Crystal & Symmetry & System & Functional & Remark & Result & experiment \\
\hline
orthorhombic CdSnS2 & Amm2 & - & r2SCAN-L & doubtful: it includes the strain energy of another functional's geometry & enthalpy of formation -0.5 eV atom⁻¹ & - \\
Na2MgZnAs2 & P-4m2 & - & LMBJ & - & hole conductivity effective mass (directional harmonic mean) 0.397 m0 & - \\
CsInSe & C2/m & - & GGA-PBEsol & - & enthalpy of formation -0.7 eV atom⁻¹ & - \\
trigonal Cu3CdZn2O6 & P3m1 & - & GGA-PBEsol & - & cell volume per atom 12 A^3/atom & - \\
La3Hf2ScGa6 & Cmmm & - & rVV10 & - & density of electronic states g(E) within roughly 0.4 eV on either side of the Fermi level 0.775 states/eV per atom & - \\
CaTa2O6 & P4/mmm & - & DFT-LDA & - & cell volume per atom 13 A^3/atom & CaTa2O6 (Pnma): volume = 12.41 Å³/atom (diffraction) \\
BAl6P6As & R3m & - & r2SCAN meta-GGA & - & enthalpy of formation -0.6 eV atom⁻¹ & - \\
AlGa3Sb2Bi2 & Fmm2 & - & HSE06 hybrid DFT & - & enthalpy of formation -0.1 eV atom⁻¹ & - \\
rhombohedral SnSi3 & R3m & - & GGA-PBEsol & without LO-TO splitting & maximum zone-center phonon frequency (no LO-TO splitting) 464 cm⁻¹ & - \\
tetragonal Li2CaSiSe4 & I-4 & - & PET-MAD-S 1.6 (machine-learned potential) & - & isotropic shear modulus μ (Hill approximation) 9.86 GPa; polycrystalline Young's modulus (Hill) 26.77 GPa; stiffness matrix element C11 41.84 GPa; stiffness matrix element C12 23.26 GPa; stiffness matrix element C13 27.59 GPa; stiffness matrix element C33 42.74 GPa & - \\
tetragonal NbPd2Zn3 & P4mm & - & GGA-PBEsol & - & lowest zone-center optical phonon frequency (negative if imaginary) 79.26 cm⁻¹ & - \\
IrPt3Sn8 & Pm-3m & - & GGA-PBEsol & - & isotropic shear modulus μ (Hill approximation) 31.59 GPa; polycrystalline Young's modulus (Hill) 86.67 GPa; highest phonon frequency at q = 0 for the cell used in the calculation 186.4 cm⁻¹; Poisson's ratio (Voigt–Reuss–Hill average) 0.372; longitudinal sound velocity vl (polycrystalline) 3.778 km s⁻¹; transverse sound velocity vt of the polycrystalline aggregate 1.706 km s⁻¹ & - \\
CdZn4Te5 & P3m1 & - & bond-order (force field) & - & lowest zone-center optical phonon frequency (negative if imaginary) 17.34 cm⁻¹ & - \\
LuBiO3 & R-3 & at 4 GPa & PBE0 & - & theoretical bandgap energy 4.3 eV & - \\
trigonal LiIrSe2 & P-3m1 & - & TPSSh & - & theoretical bandgap energy 1.5 eV & - \\
tetragonal CoSn2 & I4/mcm & - & r2SCAN meta-GGA & - & out-of-plane (c-axis) ρλ product 19.86 10⁻¹⁶ Ω m² & - \\